Computed values

According to HSE06, a neutral In-on-Au antisite in Au3In4 (space group I-43d) (28-atom cell, Au-rich) (remark: doubtful: it includes the strain energy of another functional's geometry) has a ΔEf of 1.12 eV. At the PBEsol level, Hg substituting for In in InGaAl4Sb6 (space group Pm) (1 in 4) (remark: doubtful) shows a substitution energy of 0.62 eV. At the PBEsol level, a Ni atom occupying a Cu lattice site (Ni_{Cu}) in 3R β-CuCNS (1/8 substitution) (remark: doubtful: the moment doesn't fit the electron count, so bands are partly filled on this k-mesh) shows a theoretical maximum bandgap in the neighbourhood of the Fermi energy of 1.712 eV and a theoretical HOMO-LUMO gap of 0.000 eV. In the lab, undoped CuCNS (beta, hexagonal (rhombohedral), R3m) shows a band gap of 3.6 eV (powder, UV-visible absorption). According to MACE-MPA-0 (machine-learned potential), Mo2IrPt5 (space group Amm2, No. 38) has a shear modulus (VRH average) of 118.2 GPa, a Young's modulus (Voigt–Reuss–Hill average) of 311.5 GPa, a highest Gamma-point phonon wavenumber of the calculated cell of 178.7 1/cm, a mixing enthalpy with respect to P63/mmc MoIr3 and P63/mmc MoPt3 of 28.39 meV atom⁻¹, a Poisson's ratio (Hill) of 0.318 and an isotropic aggregate VP of 4.867 km s⁻¹. According to r2SCAN, a Ga atom occupying a Zn lattice site (Ga_{Zn}) (site 4 of 4) in HgZn2Te3 (space group Pm, No. 6) (1/8 substitution) (remark: doubtful) has a theoretical maximum bandgap in the neighbourhood of the Fermi energy of 0.404 eV. At the PBEsol level, Ta2MoCo (space group P4/mmm, No. 123) shows a bulk modulus B0 of 243 GPa. According to TM, a neutral Mg-on-Zr antisite (Mg_{Zr}) (12-fold site) in MgZr6Bi2 (space group P31m, No. 157) (27 atoms per supercell, pure elements as reference) (remark: doubtful: it includes the strain energy of another functional's geometry) has a ΔEf of 0.38 eV. According to BEEF-vdW, a Sn atom occupying a Bi lattice site (Sn_{Bi}) (site 2 of 2) in Bi3Se4 (space group R-3m, No. 166) (1/12 substitution) (remark: doubtful: it includes the strain energy of another functional's geometry) has a substitution energy of -0.64 eV.